Computed values

TaMoCSn (space group Pmm2) by DFT-PBE → DOS near EF (about ±0.2 eV) 0.514 states/eV per atom, mean Fermi speed 3.694 10⁵ m/s
BaCaTi2O6 (space group P4/mmm), biaxially strained by -0.75% in the (001) plane by DFT-PBE → directional harmonic mean hole mass ⟨1/mh*⟩⁻¹ 1.163 mₑ
Ge2SiC (space group P3m1), at a pressure of 8 GPa by DFT (r2SCAN) (remark: doubtful) → DOS near EF (about ±0.2 eV) 0.250 states/eV per atom
TaNbC2 (space group R-3m) by AM05 → DOS near EF (about ±0.2 eV) 0.333 states/eV per atom, mean Fermi speed 7.493 10⁵ m/s
PtTiSi2 (space group Pmn21) by PET-OMat-S (machine-learned potential) → formation energy per atom -0.58 eV atom⁻¹
Ta5WN3 (space group Cm), -3% biaxial strain in the (100) plane, other dimensions held by DFT (r2SCAN) → mean NN distance 2.084 Å, distance from nitrogen to the closest atom in its first coordination shell 2.059 Å, maximum distance from N to its first-shell neighbors 2.133 Å
Ga3ScAl2N6 (space group P31m) by LAK → mean atomic volume 11.8 Å³/atom
L10 NiFe, uniaxially strained by +0.8% along [001] by DFT-PBEsol → mean atomic volume 10.8 Å³/atom [expt.: unstrained NiFe (P4/mmm): volume 11.49 Å³/atom (diffraction)]
TaSiC2 (space group P3m1) by DFT-PBEsol → DOS near EF (about ±0.2 eV) 0.211 states/eV per atom
BaSnTi2O6 (space group Amm2) by DFT (r2SCAN) → mean atomic volume 12.9 Å³/atom
Zr2TiSiO8 (space group I-4) by DFT-PBEsol → electron effective mass m* 2.38 mₑ
WZ InP, biaxially strained by +2% in the (0001) plane by HSE03 → calculated minimum direct energy gap 1.226 eV [expt.: InP (P63mc): band gap 1.42 eV (nanostructure, 300 K, photoluminescence)]
TlYS2 (space group R-3m), at the lattice parameters of TlBiS2 by DFT (r2SCAN) → mean NN distance 2.911 Å, mean distance d_avg of the 6 nearest atoms from the Y site 2.787 Å
Zr3Zn (space group Pmm2) by DFT-PBEsol → DOS near EF (about ±0.2 eV) 1.031 states/eV per atom
Fe3Sn (space group Fm-3m) by PET-OMat-S (machine-learned potential) → mean atomic volume 13.6 Å³/atom [expt.: Fe3Sn (P63/mmc): volume 13.98 Å³/atom (diffraction)]
SnSi7C4Ge4 (space group P3m1), +1.6% biaxial strain in the (0001) plane by DFT (LDA) → DOS near EF (about ±0.4 eV) 0.119 states/eV per atom